First-principles data

Calculations on N₄Th₃ (space group R-3m, #166) with HSE yield a cell volume per atom of 16.8 A^3/atom. In experiments on it, the volume is 16.94 Å³/atom (diffraction).

With B3LYP, we obtain for alpha-CoI2 (space group P-3m1) (remark: it relaxed far from the starting structure) a cell volume per atom of 49.6 A^3/atom.

Calculations on antifluorite Li₂S (space group Fm-3m, #225) with GGA-PBEsol yield a cell volume per atom of 15.1 A^3/atom. When it is measured, the volume is 15.62 Å³/atom (diffraction).

With PET-OMATPES (a learned potential that was trained on r²SCAN), at its own relaxed structure and not DFT's, we obtain for C15 NbCr2 (space group Fd-3m) a cell volume per atom of 13.9 A^3/atom. When it is measured, the volume is 14.13 Å³/atom (diffraction).

With vdW-DF3-opt2, we obtain for spinel CoCr₂O₄ (space group Fd-3m, #227) a cell volume per atom of 10.1 A^3/atom. Measurements on it find a volume of 10.34 Å³/atom (diffraction).

With GGA-PBE, we obtain for full-Heusler Co₂FeGe a cell volume per atom of 11.8 A^3/atom.

Calculations on Cl₄Zr (space group P2/c, #13) with GGA-PBEsol yield a cell volume per atom of 30.5 A^3/atom. Experiment gives it a volume of 27.82 Å³/atom (diffraction).

With GGA-PBEsol, we obtain for K₂Te (space group Fm-3m, #225) a cell volume per atom of 44.2 A^3/atom. In experiments on it, the volume is 45.15 Å³/atom (diffraction).

With PBE+U, we obtain for FeO₃Si (space group Pbca, #61) a cell volume per atom of 11.6 A^3/atom. As measured, FeO3Si (Pbca) has a volume of 10.94 Å³/atom (297 K, diffraction).

Calculations on Ba₂O₁₁Te₂V₂ (space group P2₁/m, #11) with PBE0 yield a cell volume per atom of 16.6 A^3/atom. In the lab, it shows a volume of 16.18 Å³/atom (293 K, diffraction).

With vdW-DF-cx, we obtain for FeB-type SiZr a cell volume per atom of 17.4 A^3/atom. Experimentally, SiZr (Pnma) has a volume of 17.41 Å³/atom (diffraction).

Calculations on AgInTe2 (space group I-42d) with r²SCAN yield a cell volume per atom of 34.1 A^3/atom. Experiment gives it a volume of 33.02 Å³/atom (diffraction).

Calculations on zircon GdO₄V with r²SCAN yield a cell volume per atom of 13.8 A^3/atom. Measurements on it find a volume of 13.63 Å³/atom (diffraction).

With r²SCAN0, we obtain for C15 Rh₂Sm a cell volume per atom of 17.6 A^3/atom. When it is measured, the volume is 17.61 Å³/atom (diffraction).

With PBE+U, we obtain for FeGeH₆O₆ (space group P1, #1) a cell volume per atom of 7.9 A^3/atom.

With GGA-PBEsol, we obtain for K2ZnSn2Se6 (space group P4/ncc) a cell volume per atom of 29.4 A^3/atom. In the lab, K2ZnSn2Se6 (P4/ncc) shows a volume of 29.55 Å³/atom (293 K, diffraction).

With optB88-vdW, we obtain for Cs₂Hg₆S₇ (space group P4₂nm, #102) a cell volume per atom of 28.3 A^3/atom. In the lab, it shows a volume of 27.62 Å³/atom (215 K, diffraction).

Calculations on CdCeCsSe₃ (space group Cmcm, #63) with GGA-PBE yield a cell volume per atom of 34.9 A^3/atom. As measured, it has a volume of 32.91 Å³/atom (153 K, diffraction).

Calculations on BBr₃O₇Pb₇ (space group C2/c, #15) with BLYP (remark: it relaxed far from the starting structure) yield a cell volume per atom of 25.6 A^3/atom. In experiments on it, the volume is 21.17 Å³/atom (293 K, diffraction).

With r²SCAN, we obtain for B₄Mn (space group P2₁/c, #14) a cell volume per atom of 7.2 A^3/atom. Experiment gives B4Mn (C2/m) a volume of 7.33 Å³/atom (diffraction).

Calculations on Mn₂O₃ (space group Pbca, #61) with DFT-LDA yield a cell volume per atom of 9.6 A^3/atom. In experiments on it, the volume is 10.44 Å³/atom (diffraction).

Calculations on haydeeite (Cl₂Cu₃H₆MgO₆) with GGA-PBE yield a cell volume per atom of 11.2 A^3/atom. Experiment gives it a volume of 10.88 Å³/atom (293 K, diffraction).

Calculations on olivine LiMnO₄P with r²SCAN+U yield a cell volume per atom of 10.8 A^3/atom. Experiment gives it a volume of 10.81 Å³/atom (diffraction).

With PBE0, we obtain for GeLi₂PbS₄ (space group I-42m, #121) a cell volume per atom of 20.8 A^3/atom.

With r²SCAN, we obtain for rock-salt SrS (space group Fm-3m) a cell volume per atom of 27.6 A^3/atom. Experiment gives SrS (Fm-3m) a volume of 27.26 Å³/atom (diffraction).

With HSE, we obtain for Ba5Ta4O15 (space group P-3m1) a cell volume per atom of 14.3 A^3/atom. In the lab, it shows a volume of 14.23 Å³/atom (diffraction).

With r²SCANh, we obtain for spinel FeO₄V₂ a cell volume per atom of 10.5 A^3/atom. Experiment gives it a volume of 10.79 Å³/atom (diffraction).

Calculations on α′-NaO₅V₂ with r²SCAN+U yield a cell volume per atom of 12.2 A^3/atom. Measurements on it find a volume of 12.12 Å³/atom (diffraction).

With AM05, we obtain for B₂Bi₂O₇Zn (space group Pba2, #32) a cell volume per atom of 12.2 A^3/atom. As measured, it has a volume of 12.13 Å³/atom (293 K, diffraction).

With OFR2, we obtain for rock-salt AgBr a cell volume per atom of 23.1 A^3/atom. Measurements on AgBr (Fm-3m) find a volume of 24.07 Å³/atom (diffraction).

With rVV10, we obtain for α-V2O5 (space group Pmmn) a cell volume per atom of 12.9 A^3/atom. Experiment gives it a volume of 12.91 Å³/atom (diffraction).

Calculations on alpha-Ta2C (space group P-3m1) with PBE+D3 yield a cell volume per atom of 13.6 A^3/atom. Measurements on it find a volume of 13.77 Å³/atom (293 K, diffraction).